Task: estimate the r2SCAN0 result for S_{O} (site 6 of 6) in Hf3 Lu4 O12 (space group P-1, #2) (1 in every 24 substituted).
Answer: calculated maximum bandgap in the neighbourhood of the Fermi energy 6.096 eV and calculated HOMO-LUMO gap 6.096 eV

Task: estimate the GGA-PBEsol result for Ge_{P} (site 2 of 2) in Cs1 F1 O7 P2 Si1 (space group P21, #4) (1 in every 8 substituted).
Answer: calculated maximum bandgap in the neighbourhood of the Fermi energy 5.021 eV and calculated HOMO-LUMO gap 0.000 eV

Q: What does HSE give for Po_{Te} in a sheet of Se6 Te1 Ti2 (1 in every 5 substituted)?
A: The calculated maximum bandgap in the neighbourhood of the Fermi energy is 0.949 eV and the calculated HOMO-LUMO gap is 0.949 eV.

As measured, undoped BiTaO4 (P-1) has a band gap of 2.77 eV (powder, UV-visible diffuse reflectance).
Q: What does r²SCAN give for Zn_{Ta} (site 1 of 2) in beta-bismuth tantalate (1 in every 4 substituted)?
A: The calculated maximum bandgap in the neighbourhood of the Fermi energy is 2.096 eV and the calculated HOMO-LUMO gap is 0.311 eV.